Computed values

VO2 (I41/amd) | revPBE (remark: doubtful: it includes the strain energy of another functional's geometry) | total energy with respect to the I4/mmm structure 116.3 meV atom⁻¹
Ti6C5 (C2/m) | DFT-PBEsol | E_form -0.91 eV per atom
Al4PAs2Sb (Pm), +1.6% uniaxial strain along [001] | GFN1-xTB (tight binding) | strain energy 1.321 meV atom⁻¹ | tension-positive uniaxial stress 1.167 GPa
ZrMoMnOs (I-4m2) | PET-OMat-S (machine-learned potential) | E_form -0.07 eV per atom
tetragonal PbTiO3 (P4mm), -0.8% uniaxial strain along [110] | DFT-PBEsol | mean atomic volume 12.7 Å3/atom; vs experiment: unstrained PbTiO3 (P4mm): volume = 12.68 Å³/atom (298 K, diffraction)
AlGa5N6 (R3) | DFT (LDA) | calculated electronic band gap 2.24 eV
BeZn2SSe2 (P3m1) | PBEsol+U | hole conductivity effective mass (directional harmonic mean) 0.332 m_0
FeAgNa2O3 (P21/c) | PBE+U | magnetic moment 0.00 μB per atom
ordered Cd0.5Mg0.5O (R-3m) | PBE+D3(BJ) | E_form -2.10 eV per atom
SnSi3 (R3m) | PET-OMAD-S (machine-learned potential) | mean atomic volume 23.3 Å3/atom
TaPtGe (P4/nmm) | LDA (VWN) | mean density of states in a window of roughly ±0.2 eV centred on EF 0.675 states/eV per atom
TaSiAs (P4/nmm), +0.5% isotropic strain within the (001) plane | DFT-r2SCAN | mean density of states in a window of roughly ±0.2 eV centred on EF 0.252 states/eV per atom | strain energy 0.894 meV atom⁻¹ | mean in-plane normal stress in the tension-positive convention 1.734 GPa
Bi2EuO4Br (P4/mmm) | DFT-PBE | magnetic moment 0.75 μB per atom
Sn4S5Se3 (Pm), on the lattice of W4S5Se3 | optB88-vdW | calculated electronic band gap 0.00 eV; vs experiment: unstrained SnS1.25Se0.75 (alloy, P-3m1): optical gap = 1.71 eV (300 K, piezoreflectance)
In3Sc2YN6 (C2/m), +0.5% isotropic strain within the (010) plane | DFT-PBEsol | strain energy 0.584 meV atom⁻¹ | mean in-plane normal stress in the tension-positive convention 1.920 GPa
ordered InP0.5As0.5 (P-4m2) | GW (G₀W₀@PBE) | calculated minimum direct band gap 0.584 eV
CsLiTeO4 (I-4) | DFT-PBE | C13 13.49 GPa | C33 33.22 GPa | C44 7.52 GPa
TiHfSr2O6 (Pmm2), +1.5% isotropic strain within the (010) plane | r2SCAN+rVV10 | conduction-band effective mass 1.77 m_0
SnZrBa2O6 (P4/mmm), P = 8 GPa | DFT-PBEsol | mean atomic volume 13.8 Å3/atom
Sb2Te3, sheet, +1.5% in-plane biaxial strain | DFT-PBE | ionization potential (IP) 5.19 eV
elpasolite GaKCs2F6 | DFT-HSE06 | calculated electronic band gap 8.17 eV
NbBiO4 (P-4m2) | DFT-r2SCAN | E_form -2.03 eV per atom
Ti3NbO8 (Pmm2), -1.2% isotropic strain within the (010) plane | DFT-r2SCAN | cell length a 3.812 angstrom | b lattice parameter 6.157 angstrom | c 8.841 angstrom | density 2.917 g/cm3 | mean nearest-neighbour distance 1.869 angstrom | minimum distance from Ti to its nearest neighbors 1.795 angstrom
H (Cmce) | PBE0 | calculated electronic band gap 11.52 eV; vs experiment: H2 (solid, P63/mmc): optical gap = 11.1 eV (solid hydrogen, absorption edge, approximate)
ordered In0.5Ga0.5Te (I222), P = 4 GPa | DFT-r2SCAN | distance from gallium to the furthest atom in its first coordination sphere 3.470 angstrom | volumetric change -11.69 %
TaTiO4 (P-4m2) | DFT-PBEsol | magnetic moment 0.15 μB per atom
NiAgAsCl (R3m), +0.8% isotropic strain within the (0001) plane | DFT-PBE | cell length a 3.449 angstrom | c 21.93 angstrom | density 6.104 g/cm3 | mean nearest-neighbour distance 2.461 angstrom | minimum distance from Cl to its nearest neighbors 2.476 angstrom | distance from chlorine to the furthest atom in its first coordination sphere 2.591 angstrom
WPbO5 (Pm) | DFT-PBEsol | average of the 5 shortest interatomic distances from the Pb site 2.170 angstrom
HfSi2C3 (P3m1) | DFT-PBE | density 5.815 g/cm3 | mean nearest-neighbour distance 1.830 angstrom | cell length a 3.216 angstrom | c 8.630 angstrom | average of the 3 shortest interatomic distances from the Hf site 2.082 angstrom
Co2K14O9 (P-3) | PBE+U | E_form -1.29 eV per atom
CaSO4 (F-43m) | DFT-r2SCAN | mean atomic volume 25.4 Å3/atom; vs experiment: CaSO4 (Cmcm): volume = 12.73 Å³/atom (diffraction)
Se5S (P1), uniaxially strained by +2% along [001], zero transverse strain | r2SCAN+D3(BJ) (remark: doubtful) | hole conductivity effective mass (directional harmonic mean) 0.489 m_0